Computed values

Co₂Si₂Ta [I4/mmm, No. 139], (100)-plane biaxial strain: -1.2% / SG4 / average volume per atom 12 Å³/atom
Co₆HfSi₆TiZr [Fmm2, No. 42] / DFT (PBEsol) / ΔH_f -0.8 eV/atom
S₂V [P4₂/mnm, No. 136], [001], [110] shear strain component = +2.25% / DFT (LDA) / DOS near E_F (about ±0.2 eV) 0.869 states/eV per atom
Mg₂Se₃Te₂Zn₃ [Cm, No. 8] / DFT (PBEsol) / ΔH_f -0.7 eV/atom
Pt₅S₈Se₂ [P3̄m1, No. 164] / r2SCAN+rVV10 (remark: doubtful: it includes the strain energy of another functional's geometry) / ΔH_f -0.5 eV/atom
α-TeO2 [P41212] / DFT (PBEsol) / average volume per atom 14 Å³/atom; vs measured: volume 14.70 Å³/atom (diffraction)
AlBa₂Zn [Imm2, No. 44], (100)-plane biaxial strain: -2.25% / hybrid DFT (HSE06) / average volume per atom 32 Å³/atom
InO₆PbSbSr [F4̄3m, No. 216], in the PbSrBiSbO₆ lattice / DFT (r2SCAN) / m_e* 0.21 m_e
Si₄VW₂Zr [C2/m, No. 12] / PET-OMat-S (machine-learned potential) / B_0 168 GPa
LaSi₂Zn [P2₁/m, No. 11], uniaxial [100] strain of +1.5% / PBEsol+D3(BJ) / DOS near E_F (about ±0.2 eV) 0.366 states/eV per atom
Bi₂Sb₄SeTe₈ [Cm, No. 8] / TPSSh / calculated bandgap 0.6 eV
SSb₄Se₃Te₂ [R3m, No. 160], under biaxial strain of -3% in the (0001) plane, other dimensions fixed / rev-vdW-DF2 / elastic strain energy 18.86 meV per atom / half-trace of the in-plane stress tensor (compression negative) -3.746 GPa